First-principles data

Task: estimate the DFT-LDA result for V₂NbSb (space group Cmcm, no. 63).
Answer: theoretical band-gap energy 0.0 eV

Q: What does HSE06 hybrid DFT give for IrSb₂ (space group Fm3̄m, no. 225)?
A: The theoretical band-gap energy is 0.0 eV.
As measured, IrSb2 (P21/c) has a band gap of 0.98 eV (polycrystal, from high-temperature transport measurements).

Q: What does HSE06 hybrid DFT give for Li₄Si₂S₅O (space group Cm, no. 8)?
A: The theoretical band-gap energy is 2.2 eV.

Q: What does evGW0@r2SCAN give for Zr₂SnSrO₆ (space group R3, no. 146)?
A: The theoretical band-gap energy is 4.5 eV.

Task: estimate the r2SCAN meta-GGA result for AuIn₃Ag₈ (space group R3m, no. 160).
Answer: theoretical band-gap energy 0.0 eV

Q: What does HSE06 hybrid DFT give for Bi₄O₃Te₃ (space group R3m, no. 160)?
A: The theoretical band-gap energy is 0.8 eV.

Q: What does DFT (PBEsol) give for CrRaS₂ (space group P4/nmm, no. 129) (ferromagnetic configuration)?
A: The theoretical band-gap energy is 0.0 eV.

Q: What does PBE0-1/3 give for Al₄Ga₂P₃Sb₃ (space group Pmm2, no. 25)?
A: The theoretical band-gap energy is 2.3 eV.